Within HSE06, Pb₃S₂Br₂ in No. 12 (remark: doubtful: it includes the strain energy of another functional's geometry) is found to have a ΔHf of -0.76 eV per atom.
Within r2SCAN+rVV10, Ac₂CrAlO₆ in No. 123 (remark: not the ground state) is found to have a ΔHf of -3.46 eV per atom.
LiNbTe₂ in No. 194 was studied in optB88-vdW, where its ΔHf equals -0.68 eV per atom.
Ru₄Cu₂NiAl₇ in No. 12 was studied in PET-OMat-S (machine-learned potential), where its ΔHf equals -0.57 eV per atom.
Within HSE06, Au3Al in I4/mcm (remark: doubtful: it includes the strain energy of another functional's geometry) is found to have a ΔHf of -0.22 eV per atom.
Au₄Ag₃In₃Sn₂ in No. 160 was studied in HSE06 (remark: doubtful: it includes the strain energy of another functional's geometry), where its ΔHf equals -0.08 eV per atom.
AlInTa₂O₈ in No. 8 was studied in N12 (remark: doubtful: it includes the strain energy of another functional's geometry), where its ΔHf equals -2.57 eV per atom.
Ni₃AuSn₂ in No. 191 was studied in HSE06 (remark: doubtful: it includes the strain energy of another functional's geometry), where its ΔHf equals -0.12 eV per atom.
Ti₅RuFe₄ in No. 123 was studied in r2SCAN, where its ΔHf equals -0.35 eV per atom.
Within WC, Y₄RuNi₃ in No. 139 (I4/mmm chemical order, 50% hetero-pairs) (remark: doubtful: it includes the strain energy of another functional's geometry) is found to have a ΔHf of -0.35 eV per atom.
ScAgZrSe4 in Imma was studied in PBEsol, where its ΔHf equals -1.20 eV per atom.
Au4Ge in I4/m was studied in PBEsol, where its ΔHf equals 0.02 eV per atom.
Within SCAN, TaPd₇ in No. 12 is found to have a ΔHf of -0.33 eV per atom.
MgInGaSiO₆ in No. 146 was studied in RPA@r2SCAN, where its ΔHf equals -2.47 eV per atom.
CaHgGe in No. 194 was studied in r2SCAN, where its ΔHf equals -0.51 eV per atom.
Within PBEsol, WMo₂Si₂C₅ in No. 160 is found to have a ΔHf of 0.32 eV per atom.
Within PBEsol, MoCo₅Al₂ in No. 166 (remark: doubtful) is found to have a ΔHf of -0.20 eV per atom.
Within rMS-RPBEl, HfZrSe₂Te₂ in No. 164 (remark: doubtful: it includes the strain energy of another functional's geometry) is found to have a ΔHf of -1.06 eV per atom.
Sr₂Ti₂As₂OF₂ in No. 139 was studied in SevenNet-l3i5 (machine-learned potential), where its ΔHf equals -2.41 eV per atom.
TaW5Mo in Fmm2 was studied in r2SCAN+SOC (remark: doubtful: it includes the strain energy of another functional's geometry), where its ΔHf equals -0.03 eV per atom.
Sr₂GaSiAs in No. 11 was studied in PET-OMat-S (machine-learned potential), where its ΔHf equals -0.61 eV per atom.
Fe₃Al in No. 139 (FM) was studied in OFR2 (remark: doubtful: it includes the strain energy of another functional's geometry), where its ΔHf equals -0.17 eV per atom. Experiment gives Fe3Al (Fm-3m) a formation enthalpy of -0.202 eV/atom (assessed experimental data).
CsPbInCl6 in P312 was studied in r2SCAN, where its ΔHf equals -1.59 eV per atom.
Within SevenNet-0+D3(BJ) (machine-learned potential), KCdCO₃F in No. 187 is found to have a ΔHf of -1.83 eV per atom.